Calculated properties

## AlNi₆W (space group P4/mmm)
DFT (r2SCAN) results
shear modulus μ: 104 GPa
modulus of elasticity: 271 GPa

## CdHfO3 (space group Pnma), metal: Li, role: cathode
DFT (r2SCAN) results
V_avg (vs. Li, lower cutoff 1.5 V): 2.07 V
capacity for lithium uptake on discharge to 1.5 V: 158 mAh/g
volumetric change when discharged against lithium to a 1.5 V cut-off: 31 %

## Ti2ZnN (space group R-3m)
DFT (r2SCAN) results
incompressibility: 151 GPa

## La5AsS4 (space group C2/m)
r2SCAN+rVV10 results
remark: 100% if the elements aren't told apart
relative area of the most exposed facet family in the Wulff construction: 67 %

## Cu₄S₃I (space group P3m1)
r2SCAN+rVV10 results
cell volume per atom: 18.8 A^3/atom

## CuZr₆O (space group P1̄), (0 1 0) surface plane
r2SCAN+rVV10 results
surface energy γ: 1.91 J/m2

## AlZr (space group Fm3̄m)
DFT (r2SCAN) results
density: 4.55 g/cc
cohesive energy (E_coh): 4.61 eV atom⁻¹
total density of states (TDOS) at EF: 0.806 per eV per atom
measured: AlZr (Cmcm): density 5.02 g/cm³ (X-ray density, Guinier X-ray diffraction)

## Cu₃BaSe₃ (space group Pm3̄n)
r2SCAN+rVV10 results
elongation of the equilibrium crystal habit: 1
flatness of the Wulff construction: 1
average surface energy of the equilibrium crystal shape: 0.495 J/m2
5 nm particle formation energy: -0.712 eV atom⁻¹
sphericity Ψ of the equilibrium particle shape: 0.94

## SrTeO₃ (space group P2₁/c)
hybrid DFT (HSE06) results
electron complexity factor (HSE06): 2.3
smallest principal electron effective mass (HSE06): 0.82 m₀
me* (HSE06, heaviest direction): 4.37 m₀
smallest HSE06 direct gap between the first and second conduction bands near the band edge: 0.10 eV
assured HSE06 conduction-band complexity factor: 2.3
assured conduction-band density of states effective mass at the HSE06 level: 2.21 m₀

## InPrO₃ perovskite, (1 0 0) surface plane
r2SCAN+rVV10 results
surface energy γ: 1.47 J/m2

## LiY2Si2 (space group P4/mbm), (210) surface
DFT (r2SCAN) results
surface energy γ: 1.28 J/m2

## Nb₃₆N₃₇ (space group P6̄m2), spin-restricted
DFT (r2SCAN) results
density: 8.24 g/cc
cohesive energy (E_coh): 6.83 eV atom⁻¹
total density of states (TDOS) at EF: 0.20 per eV per atom

## Ag₂CaLi₂ (space group P4/mmm)
DFT (r2SCAN) results
cell volume per atom: 21.3 A^3/atom

## Ga₄HgSb₄Te (space group R3m)
r2SCAN+rVV10 results
flatness of the Wulff construction: 1
average surface energy of the equilibrium crystal shape: 0.59 J/m2

## AlGeO₃ (space group P3̄1m), (112̄4) surface plane
DFT (r2SCAN) results
surface energy γ: 1.60 J/m2

## SnInO₂ (space group R3̄m)
DFT (r2SCAN) results
cell volume per atom: 15.8 A^3/atom

## Cd₃Te₂Se (space group Cc)
HSE06+D3 results
calculated smallest direct gap: 1.55 eV
calculated band gap including spin-orbit coupling: 1.31 eV
density: 5.91 g/cc
formation energy ΔEcp relative to the most competing phases: 7 meV per atom

## AgYS₂ (space group R3m)
hybrid DFT (HSE06) results
calculated smallest direct gap: 3.32 eV
calculated band gap including spin-orbit coupling: 2.68 eV
density: 4.54 g/cc
formation energy ΔEcp relative to the most competing phases: 25 meV per atom

## ZnPt₂Ba₃ (space group Pnma)
DFT (r2SCAN) results
cell volume per atom: 31.5 A^3/atom

## Ce₃PI₃ (space group I4₁32), (1 1 0) surface plane
DFT (r2SCAN) results
r2SCAN E_ads(H₂, molecular): -0.18 eV

## Cr3Si-type Nb₃Sb, (2 1 1) surface plane
the study of adsorption in HSE06+D4 (starting from r2SCAN's structures) results
HSE06-D4 Ead of H: -1.35 eV
HSE06-D4 Ead of S: -4.10 eV
difference in adsorption energies ΔE_ads(H) − ΔE_ads(S) from D4-corrected HSE06: 2.75 eV

## GaHf₂ (space group I4/mcm)
r2SCAN+rVV10 results
cell volume per atom: 19.4 A^3/atom
measured: volume 19.74 Å³/atom (diffraction)

## InLa₃Te₆ (space group Cmc2₁)
r2SCAN+rVV10 results
cell volume per atom: 36.6 A^3/atom

## YNaO₂ (space group C2/c)
DFT (r2SCAN) results
density: 4.40 g/cc
formation energy ΔEcp relative to the most competing phases: -124 meV per atom
cohesive energy (E_coh): 5.77 eV atom⁻¹

## Bi₂CaNa (space group P4/mmm), (2 1 1) surface plane
DFT (r2SCAN) results
surface energy γ: 0.42 J/m2

## orthorhombic perovskite VCaO₃, neutral oxygen vacancy defect, oxygen chemical potential at its upper limit
DFT (r2SCAN) results
formation enthalpy: 4.31 eV

## Sr₂OS (space group P4/nmm)
TDDFT on the F centre (PBE0, in an embedded cluster) results
band-averaged optical absorption energy of the F centre calculated with TD-DFT: 2.38 eV
F-centre excitation energy (lowest band component, TD-DFT): 2.13 eV
F-band splitting from TDDFT: 0.75 eV

## SrSiO3 (space group P-1)
hybrid DFT (HSE06) results
calculated bandgap: 6.19 eV

## YB6 (space group Pm-3m)
DFT (r2SCAN) results
shear modulus μ: 86 GPa
modulus of elasticity: 223 GPa
measured: Young's modulus 383 GPa

## Ni₄Hf₃Ge₄ (space group Immm), (0 0 1) surface plane
RPA, on RPBE's structures results
H adsorption energy (RPA): -0.82 eV
adsorption energy of CO in the random phase approximation: -1.97 eV
ΔE_H* − ΔE_CO* at the RPA level: 1.15 eV

## monoclinic MoRb₂O₄
DFT (r2SCAN) results
incompressibility: 29 GPa

## Rh₂Y₆C (space group P2₁/c)
DFT (r2SCAN) results
cell volume per atom: 24.3 A^3/atom